Calculated properties

Q: What does EAM (force field) give for Pt2PdCo3 (space group P3m1)?
A: The c$_{44}$ is 60.99 GPa, the VRH Poisson's ratio is 0.358, the isotropic aggregate V$_P$ is 4.600 km s⁻¹, the isotropic aggregate V$_S$ is 2.163 km s⁻¹ and the Θ$_D$ (elastic) is 306.8 K.

Q: What does SOGGA give for Heusler TiRu2Al (space group Fm-3m)?
A: The c$_{44}$ is 107.5 GPa, the VRH Poisson's ratio is 0.305, the isotropic aggregate V$_P$ is 6.631 km s⁻¹, the isotropic aggregate V$_S$ is 3.511 km s⁻¹ and the Θ$_D$ (elastic) is 489.7 K.

Task: estimate the MACE-MPA-0 (machine-learned potential) result for tetragonal Co2 Cu1 Ta3 (space group P4/mmm).
Answer: c$_{44}$ 80.94 GPa, VRH Poisson's ratio 0.368, isotropic aggregate V$_P$ 4.258 km s⁻¹, isotropic aggregate V$_S$ 1.944 km s⁻¹ and Θ$_D$ (elastic) 267.8 K

Q: What does LDA give for NaCl-type CuO?
A: The c$_{44}$ is 55.16 GPa, the VRH Poisson's ratio is 0.382, the isotropic aggregate V$_P$ is 6.494 km s⁻¹, the isotropic aggregate V$_S$ is 2.839 km s⁻¹ and the Θ$_D$ (elastic) is 462.1 K.
In experiments on CuO (C2/c), the Poisson's ratio is 0.31 (polycrystal, measured elastic data extrapolated to full density) and the Debye temperature is 390 K (calorimetric, low-temperature heat capacity).

Q: What does Stillinger-Weber (force field) give for Cd5ZnSTe5 (space group P3m1)?
A: The c$_{44}$ is 19.40 GPa, the VRH Poisson's ratio is 0.298, the isotropic aggregate V$_P$ is 3.661 km s⁻¹, the isotropic aggregate V$_S$ is 1.964 km s⁻¹ and the Θ$_D$ (elastic) is 207.1 K.

Q: What does MACE-MPA-0 (machine-learned potential) give for hexagonal Ni3 Sb1 (space group P6$_3$/mmc)?
A: The c$_{44}$ is 46.08 GPa, the VRH Poisson's ratio is 0.342, the isotropic aggregate V$_P$ is 4.914 km s⁻¹, the isotropic aggregate V$_S$ is 2.409 km s⁻¹ and the Θ$_D$ (elastic) is 343.1 K.

Task: estimate the PET-OMat-S (machine-learned potential) result for tetragonal Al8 As4 Bi1 P2 Sb1 (space group I-42m).
Answer: c$_{44}$ 45.82 GPa, VRH Poisson's ratio 0.263, isotropic aggregate V$_P$ 5.399 km s⁻¹, isotropic aggregate V$_S$ 3.062 km s⁻¹ and Θ$_D$ (elastic) 348.3 K

Task: estimate the PET-MAD-S 1.6 (machine-learned potential) result for trigonal As1 Ca1 O6 V1 (space group P312).
Answer: c$_{44}$ 45.55 GPa, VRH Poisson's ratio 0.305, isotropic aggregate V$_P$ 6.900 km s⁻¹, isotropic aggregate V$_S$ 3.656 km s⁻¹ and Θ$_D$ (elastic) 536.5 K

Task: estimate the SevenNet-0 (machine-learned potential) result for tetragonal Cu8 Fe1 (space group I4/mmm).
Answer: c$_{44}$ 56.10 GPa, VRH Poisson's ratio 0.363, isotropic aggregate V$_P$ 4.572 km s⁻¹, isotropic aggregate V$_S$ 2.118 km s⁻¹ and Θ$_D$ (elastic) 312.4 K

Q: What does MACE-MPA-0 (machine-learned potential) give for hexagonal As2 Cu1 Ni1 Sr2 (space group P-6m2)?
A: The c$_{44}$ is 32.78 GPa, the VRH Poisson's ratio is 0.236, the isotropic aggregate V$_P$ is 4.463 km s⁻¹, the isotropic aggregate V$_S$ is 2.625 km s⁻¹ and the Θ$_D$ (elastic) is 308.0 K.

Q: What does PET-OMat-S (machine-learned potential) give for tetragonal Au1 In1 S2 (space group P4$_2$/m)?
A: The c$_{44}$ is 2.86 GPa, the VRH Poisson's ratio is 0.219, the isotropic aggregate V$_P$ is 1.535 km s⁻¹, the isotropic aggregate V$_S$ is 0.921 km s⁻¹ and the Θ$_D$ (elastic) is 93.04 K.

Q: What does PET-OMat-S (machine-learned potential) give for Ag5Cu4 (space group I4/mmm)?
A: The c$_{44}$ is 46.87 GPa, the VRH Poisson's ratio is 0.383, the isotropic aggregate V$_P$ is 3.766 km s⁻¹, the isotropic aggregate V$_S$ is 1.641 km s⁻¹ and the Θ$_D$ (elastic) is 222.9 K.

Q: What does PET-OMat-S (machine-learned potential) give for tetragonal C1 Mn2 Ni1 Zn1 (space group P4/mmm)?
A: The c$_{44}$ is 60.72 GPa, the VRH Poisson's ratio is 0.288, the isotropic aggregate V$_P$ is 5.972 km s⁻¹, the isotropic aggregate V$_S$ is 3.259 km s⁻¹ and the Θ$_D$ (elastic) is 485.8 K.

Task: estimate the SevenNet-l3i5 (machine-learned potential) result for rhombohedral Ag4 As2 Ba1 (space group R-3m).
Answer: c$_{44}$ 10.00 GPa, VRH Poisson's ratio 0.416, isotropic aggregate V$_P$ 2.959 km s⁻¹, isotropic aggregate V$_S$ 1.122 km s⁻¹ and Θ$_D$ (elastic) 133.7 K

Task: estimate the PET-OMat-S (machine-learned potential) result for hexagonal C1 Ga1 Mn1 V1 (space group P-6m2).
Answer: c$_{44}$ 117.0 GPa, VRH Poisson's ratio 0.224, isotropic aggregate V$_P$ 6.607 km s⁻¹, isotropic aggregate V$_S$ 3.941 km s⁻¹ and Θ$_D$ (elastic) 574.5 K

Task: estimate the HSE06 result for rhombohedral Be1 Mg1 Mn2 Te4 (space group R3m) (remark: not the ground state).
Answer: c$_{44}$ 12.40 GPa, highest spin moment of any atom 4.663 μ_B, VRH Poisson's ratio 0.340, isotropic aggregate V$_P$ 3.742 km s⁻¹, isotropic aggregate V$_S$ 1.845 km s⁻¹ and Θ$_D$ (elastic) 197.5 K